Calculations on YCuGa (P63/mmc) with r2SCAN meta-GGA yield a formation energy of -0.56 eV per atom.
Calculations on the chromium bromide CrBr2 (No. 14) with r²SCAN+rVV10 yield a volume of 26.1 Å³ per atom.
Calculations on the lanthanum titanium tantalum oxide LaTiTaO6 (No. 163) with r2SCAN meta-GGA yield a density of 6.33 g/cm³, an energy above competing phases of 21 meV/atom and a cohesive energy of 7.19 eV/atom.
Calculations on LiOH·H2O (Pm) with r²SCAN+rVV10 yield a calculated least direct gap of 5.52 eV.
With r2SCAN meta-GGA, we obtain for the lanthanum rhodium telluride LaRhTe (No. 198) a volume of 26.0 Å³ per atom.
With r2SCAN meta-GGA, we obtain for Cr2ReO6 (P-31m) a formation energy of -2.08 eV per atom.
With r²SCAN+U, we obtain for the gallium oxide Ga2O3 (No. 62) a density of 6.51 g/cm³. Measurements on Ga2O3 (hexagonal) find a density of 6440 kg/m³, or 6.44 g/cm³.
Calculations on MgBP3O10 (No. 5) with HSE06 hybrid DFT yield a formation energy of -2.35 eV per atom.
With r²SCAN+rVV10, we obtain for CoVF8 (P21) a volume of 12.9 Å³ per atom.
Calculations on V2O5 (C2/m) with r²SCAN+rVV10 yield a volume of 12.7 Å³ per atom. In the lab, V2O5 (Pmmn) shows a volume of 12.91 Å³/atom (diffraction).
Calculations on the lithium vanadium molybdenum oxide Li3V2Mo4O11 (No. 12) with r²SCAN+U+rVV10 yield a density of 5.28 g/cm³, an energy above competing phases of 124 meV/atom and a states at Fermi level of 0.14 per eV per atom.
Calculations on the uranium rhodium gallium germanide URh2GaGe (No. 129) with r2SCAN meta-GGA yield a largest atomic moment of 2.41 μB, a magnetisation of 0.00 T, a size of the spin polarisation at Fermi level of 5 % and a lead of parallel spins over the best other order of -86 meV per magnetic atom.
Calculations on Hf3RhIr2Bi3 intermetallic (No. 156) with r²SCAN+rVV10 yield a volume of 21.7 Å³ per atom.
Calculations on LiAlSCl2 (Cc) with r2SCAN meta-GGA yield a density of 1.94 g/cm³ and a cohesive energy of 3.85 eV/atom.
With r2SCAN meta-GGA, we obtain for the barium ytterbium bismuth oxide Ba2YbBiO6 (No. 148) a density of 8.03 g/cm³, an energy above competing phases of -92 meV/atom and a cohesive energy of 5.12 eV/atom.
With r2SCAN meta-GGA, we obtain for ArKTeF7 (No. 63) a calculated least direct gap of 4.00 eV.
Calculations on the platinum tin silicide Pt2SnSi2 (No. 194) with r2SCAN meta-GGA yield a magnetic moment of 0.00 μB per atom.
With r²SCAN0, we obtain for the barium zinc fluoride Ba2ZnF6 (No. 139) a magnetic moment of 0.00 μB per atom.
With r2SCAN meta-GGA, we obtain for TiMnAl intermetallic (No. 38) (remark: the magnetic order is undecided) a magnetic moment of 0.21 μB per atom.
Calculations on Mn2CrTaO6 (R3) with PBE+U yield a density of 6.24 g/cm³.
Calculations on palmierite-type Ba3V2O8 with r2SCAN meta-GGA yield a density of 5.16 g/cm³, an energy above competing phases of -141 meV/atom and a cohesive energy of 6.07 eV/atom. When it is measured, the density is 5.14 g/cm³.
Calculations on the zinc aluminum telluride ZnAl2Te4 (No. 82) with r²SCAN+rVV10 yield a magnetic moment of 0.00 μB per atom.
Calculations on the cesium lutetium bismuth fluoride CsLuBiF7 (No. 63) with HSE06 hybrid DFT yield a calculated least direct gap of 6.78 eV, a calculated band gap with spin-orbit coupling of 5.58 eV, a density of 5.82 g/cm³ and an energy above competing phases of 4 meV/atom.
Calculations on W2TcBe3 (P63/mmc) with r2SCAN meta-GGA yield a density of 11.58 g/cm³, an energy above competing phases of 228 meV/atom, a cohesive energy of 5.66 eV/atom and a states at Fermi level of 0.42 per eV per atom.